## tetragonal Zn4Pt(231) slab (I4/m)
DFT-r2SCAN results
work function: 4.41 eV

## tetragonal Zr4O5N2 (I4cm)
DFT-r2SCAN results
κ_L along the highest-κ direction at 300 K (r2SCAN, BTE): 6.96 W m⁻¹ K⁻¹

## Hf2SnB (P63/mmc)
DFT-r2SCAN results
theoretical density: 10.85 g/cm^3
signed distance to the hull of all other phases (positive above): 74 meV/atom
E_coh per atom: 6.21 eV/atom
electronic DOS g(E_F): 0.25 per eV per atom

## rhombohedral Ca3GeTe4 (R3m)
r2SCAN+rVV10 results
magnetic moment: 0.00 μ_B/atom

## hexagonal BeCa2Si3(11-21) slab (P6/mmm)
DFT-r2SCAN results
specific surface energy: 1.05 J/m^2

## orthorhombic Sr2Si5N8 (Pmn21)
DFT-r2SCAN results
bulk modulus B: 169 GPa

## tetragonal Al3Os2MnGe2 (P4/mmm)
DFT-r2SCAN results
theoretical density: 9.96 g/cm^3
signed distance to the hull of all other phases (positive above): 96 meV/atom
E_coh per atom: 5.06 eV/atom
electronic DOS g(E_F): 0.21 per eV per atom

## rhombohedral SnCo3Fe4 (R-3m)
DFT-r2SCAN results
E_form: 0.02 eV/atom

## trigonal Pt2Re (P-3m1)
DFT (LDA) results
magnetic moment: 0.00 μ_B/atom

## hexagonal ScSe (P63/mmc)
DFT-r2SCAN results
cell volume per atom: 20.4 Å^3/atom
experiment: ScSe (Fm-3m): volume = 20.09 Å³/atom (diffraction)

## NbO-type MoN
DFT-r2SCAN results
E_form: -0.44 eV/atom
experiment: MoN (phase not stated): formation enthalpy = -17 kcal/mol

## tetragonal BiZnSb (P41212)
r2SCAN+rVV10 results
cell volume per atom: 32.6 Å^3/atom